1. ZrSiC$_2$ (space group P3m1): GGA-PBEsol (remark: doubtful) static dielectric constant 22
2. Ti$_2$MoCu (space group Fm$\bar{3}$m): r²SCAN enthalpy of formation -0.1 eV/atom
3. LaPtSn (space group P$\bar{6}$m2), -1.2% biaxial strain in the (11-20) plane: HSE mean atomic volume 25 Å3/atom [experiment: unstrained LaPtSn (Pnma): volume 23.63 Å³/atom (diffraction)]
4. Mg2Cd2Zn2SeS5 (space group P1): HSE bulk modulus K 62 GPa
5. L12-ordered Pt$_3$Ni, +6.75% shear strain between [110] and [001]: r2SCAN+rVV10 electronic DOS in a window of about ±0.2 eV centered on the Fermi energy 1.028 states/eV per atom, avg. Fermi velocity v$_F$ 3.542 10⁵ m/s, degree of spin polarisation around E$_F$ -30.52 %, largest atomic spin magnetic moment 1.015 μ_B, tangential stress 7.090 GPa
6. Hf$_2$PtNi (space group Amm2): r2SCAN+rVV10 mean atomic volume 17 Å3/atom
7. Be$_2$Pb$_2$PAs$_3$ (space group C2): MACE-MPA-0 (machine-learned potential) Debye temperature from elastic constants 242.1 K
8. kotulskite (PdTe), -2.4% biaxial strain in the (10-10) plane: DFT-LDA calculated E$_g$ 0.0 eV [experiment: unstrained PdTe (P63/mmc): band gap 0 eV (a metal, no gap)]
9. W$_2$MoC$_3$ (space group Cm): GGA-PBEsol bulk modulus K 397 GPa
10. IrCoSi2 (space group Pmn21): GGA-PBEsol electronic DOS in a window of about ±0.2 eV centered on the Fermi energy 0.393 states/eV per atom, Voigt–Reuss–Hill shear modulus 103.2 GPa, VRH Young's modulus 268.1 GPa, ν (Hill average) 0.298, polycrystalline longitudinal sound velocity 5.982 km s⁻¹, isotropic aggregate V$_S$ 3.206 km s⁻¹
11. TaPt$_2$S$_3$Se$_3$ (space group P3m1), -0.8% uniaxial strain along [1-100]: rVV10 (remark: without LO-TO splitting) highest phonon wavenumber at q = 0 (without LO–TO splitting) 313 1/cm
12. Sr$_2$Ir$_2$GaGe (space group P4mm): r²SCAN electronic DOS in a window of about ±0.2 eV centered on the Fermi energy 0.483 states/eV per atom, directionally averaged bare plasma frequency 3.101 eV, basal-plane Drude plasma energy ħω_p 3.080 eV, ω$_p$ ∥ c 3.144 eV, ρ × λ (directional average) 22.17 10⁻¹⁶ Ω m², basal-plane resistivity scaling figure of merit (ρ$_{0λ}$) 22.18 10⁻¹⁶ Ω m²